Computed values

| formula | symmetry | system | theory | remark | result | experimental value |
|---|---|---|---|---|---|---|
| DyFeCo$_{4}$ | P$\bar{6}$m2, No. 187 | (0001) in-plane biaxial strain of -1% | SevenNet-l3i5 (machine-learned potential) | - | volume 13.8 Å³ per atom | - |
| BeLa$_{2}$Sb$_{2}$S | P$\bar{6}$m2, No. 187 | - | PBE | without LO-TO splitting | highest zone-center phonon frequency 736 cm⁻¹ | - |
| Heusler Ru$_{2}$TiSn | Fm$\bar{3}$m, No. 225 | fixed Ru$_{2}$FeSn cell | PBEsol | - | bulk modulus 269 GPa | - |
| FeVAs2 | P-3m1 | - | PET-OMat-S (machine-learned potential) | - | volume 14.9 Å³ per atom | - |
| AgCuCr2Se4 | Cm | +1% biaxial strain in the (001) plane | LDA | - | largest spin moment on one atom 2.843 μB; energy relative to the unstrained cell 1.521 meV/atom; mean in-plane stress, positive in tension 1.341 GPa | - |
| Sn2Ge3Si3 | Cm | +1.6% uniaxial strain along [001] | PBE | - | calculated band gap 0.00 eV | - |
| Fe$_{3}$In$_{2}$ | R$\bar{3}$m, No. 166 | (0001) in-plane biaxial strain of +1% | r2SCAN | - | net magnetic moment 1.40 μB per atom | - |
| ordered Ta$_{0.375}$Nb$_{0.625}$N | P3m1, No. 156 | (0001) in-plane biaxial strain of -3% | r2SCAN | - | lattice constant a 2.860 Å; lattice constant c 23.32 Å; density 11.26 g/cm³; mean distance to the nearest neighbour 2.199 Å; shortest distance from Nb to its first shell of neighbours 2.200 Å; longest distance from Nb to its first shell of neighbours 2.209 Å | - |
| rhombohedral KNbO3 | R3m | - | PBEsol | - | formation energy -2.62 eV per atom | KNbO3 (orthorhombic perovskite, Amm2): formation enthalpy = -1336 kJ/mol (powder, 298 K, oxide melt solution calorimetry with thermochemical cycle) |
| Cu4Sc3GaO8 | P-3m1 | on the lattice of Cu4In3GaO8 | PBE+U | - | calculated band gap 0.91 eV | - |
| In$_{2}$GaP$_{3}$ | P3m1, No. 156 | shear strain of +3.6% between the [1$\bar{1}$00] and [11$\bar{2}$0] directions | GFN1-xTB (tight binding) | - | energy relative to the unstrained cell 3.168 meV/atom; shear stress 1.135 GPa | - |
| Ge$_{11}$C | P3m1, No. 156 | - | MACE-MPA-0 (machine-learned potential) | - | bulk modulus 68 GPa | - |
| Si2C3 | I-4m2 | -2.4% uniaxial strain along [001] | LAK | - | volume 9.4 Å³ per atom | - |
| MgZnSi$_{2}$O$_{6}$ | R3, No. 146 | - | PBEsol | - | elastic constant C13 83.30 GPa; elastic constant C33 321.6 GPa; elastic constant C44 64.60 GPa; Poisson's ratio (Hill average) 0.282; longitudinal speed of sound in a polycrystal 8.606 km/s; transverse speed of sound in a polycrystal 4.738 km/s | - |
| Hf$_{3}$Mo$_{2}$CrN$_{6}$ | P3m1, No. 156 | - | SevenNet-0 (machine-learned potential) | not the ground state | volume 10.7 Å³ per atom | - |
| LiCaAgAl | F-43m | at 7.5 GPa | r2SCAN | - | density of states within about 0.2 eV of the Fermi level 0.481 states/eV per atom; mean Fermi velocity 5.123 10⁵ m/s | - |
| TiSiC$_{2}$ | R3m, No. 160 | (0001) in-plane biaxial strain of +1% | PBEsol | - | strain normal to the (0001) plane -0.552 % | - |
| Sb8Se6Te5S | - | sheet, +3% biaxial strain in its plane | PBE+D3(BJ) | doubtful | electron affinity 4.11 eV | - |
| Si$_{2}$GeO$_{6}$ | C222, No. 21 | - | PBEsol | doubtful | hole mass (harmonic mean over directions) 2.831 m_e | - |
| trigonal Se | - | uniaxial [11$\bar{2}$0] strain of -2.25%, laterally clamped | r2SCAN+D3(BJ) | - | mean distance to the nearest neighbour 2.385 Å; shortest distance from Se to its first shell of neighbours 2.384 Å; longest distance from Se to its first shell of neighbours 2.387 Å | - |
| Nb$_{3}$AsP$_{2}$ | Fdd2, No. 43 | - | r2SCAN | - | formation energy -0.99 eV per atom | - |
| LuOs3B2 | P6/mmm | - | PBE | - | volume 13.3 Å³ per atom | volume = 13.16 Å³/atom (diffraction) |
| rhombohedral LaGaO$_{3}$ | R$\bar{3}$c, No. 167 | - | r2SCAN+D4 | doubtful | hole mass (harmonic mean over directions) 1.288 m_e | - |
| LaYNi2S6 | P4/mmm | - | LDA | doubtful: it includes the strain energy of another functional's geometry | formation energy -1.12 eV per atom | - |